BaSrTh2N4 [P-6m2]
functional: DFT-HSE06
theoretical minimum vertical gap between the valence and conduction bands: 1.70 eV
theoretical energy gap including spin-orbit interaction: 1.39 eV

Ca2NBr [R-3m]
functional: DFT-HSE06
theoretical minimum vertical gap between the valence and conduction bands: 3.52 eV

wurtzite LiF
functional: DFT-HSE06
theoretical minimum vertical gap between the valence and conduction bands: 10.02 eV
expt.: LiF (Fm-3m): band gap 13.7 eV (single crystal, direct)

CuSiPS [Pmn21]
functional: DFT-HSE06
theoretical minimum vertical gap between the valence and conduction bands: 1.13 eV

InTe [C2/m]
functional: r2SCAN+rVV10
theoretical minimum vertical gap between the valence and conduction bands: 1.14 eV
expt.: InTe (tetragonal TlSe-type, I4/mcm): band gap 0.4 eV (77 K, scanning tunnelling spectroscopy)

RaPdH3 [I4/mmm]
functional: DFT-r2SCAN
theoretical minimum vertical gap between the valence and conduction bands: 0.64 eV

KCdI [P4/nmm]
functional: DFT-HSE06
theoretical minimum vertical gap between the valence and conduction bands: 3.17 eV
density: 2.74 g/cm³
decomposition energy (negative if stable): 342 meV per atom

MgTi₂Rh₂Sn₂ [I4̄2d]
functional: DFT-HSE06
theoretical minimum vertical gap between the valence and conduction bands: 1.22 eV

LuOBr [P4/nmm]
functional: DFT-HSE06
theoretical minimum vertical gap between the valence and conduction bands: 5.49 eV

CsI₃Cl₂ [Amm2]
functional: DFT-HSE06
theoretical minimum vertical gap between the valence and conduction bands: 2.64 eV

trigonal In₂S₃
functional: DFT-HSE06
theoretical minimum vertical gap between the valence and conduction bands: 1.90 eV
expt.: In2S3 (β, I41/amd): smallest direct gap 2.0 eV (300 K, optical)

CaCN₂ [P6₃/mmc]
functional: DFT-HSE06
theoretical minimum vertical gap between the valence and conduction bands: 4.80 eV